Computed values

## 2H-SiC [P63mc], +2.4% biaxial strain in the (11-20) plane
r2SCAN results
cell volume per atom: 11 Å^3/atom
measured: unstrained SiC (P63mc): volume 10.34 Å³/atom (diffraction)

## AuNb [P4/mmm, tetragonal]
r2SCAN+SOC results
cell volume per atom: 17 Å^3/atom

## GaTaSeCl4 [C2, monoclinic], -3% axial strain in the [100] direction
rev-vdW-DF2 results
cell volume per atom: 26 Å^3/atom

## In3AlNPAs2 [Amm2, orthorhombic]
PBEsol results
cell volume per atom: 22 Å^3/atom

## Si5C [P3m1, trigonal], biaxially strained by -0.8% in the (0001) plane
HSE06 results
cell volume per atom: 16 Å^3/atom

## InBr2Cl [C2, monoclinic]
HSE06+D3 results
cell volume per atom: 31 Å^3/atom

## wurtzite InSb [P63mc], -4.5% biaxial strain in the (0001) plane
r2SCAN results
cell volume per atom: 33 Å^3/atom
measured: unstrained InSb (F-43m): volume 33.98 Å³/atom (diffraction)

## Sr2BiF2 [I4/mmm]
GAM results
cell volume per atom: 26 Å^3/atom

## Rb2FrH3 [P-3m1, trigonal]
r2SCAN results
cell volume per atom: 29 Å^3/atom

## MoW3 [P4/nmm, tetragonal]
EAM (force field) results
cell volume per atom: 16 Å^3/atom

## MgK2BrClI2 [Immm, orthorhombic]
r2SCAN+D4 results
cell volume per atom: 33 Å^3/atom

## VInO4 [I4_1/a, tetragonal]
PBEsol results
cell volume per atom: 11 Å^3/atom
measured: VInO4 (Cmcm): volume 13.53 Å³/atom (diffraction)

## Ga5N3As2 [R3m, rhombohedral], biaxially strained by -2% in the (10-10) plane
PBEsol results
cell volume per atom: 15 Å^3/atom

## Ga2SSe2 [Imm2], +1% biaxial strain in the (001) plane
r2SCAN results
cell volume per atom: 25 Å^3/atom

## MnBa2H7 [Cm, monoclinic]
HISS+SOC results
cell volume per atom: 13 Å^3/atom

## TlCu2BSe4 [I-4, tetragonal]
rVV10 results
cell volume per atom: 22 Å^3/atom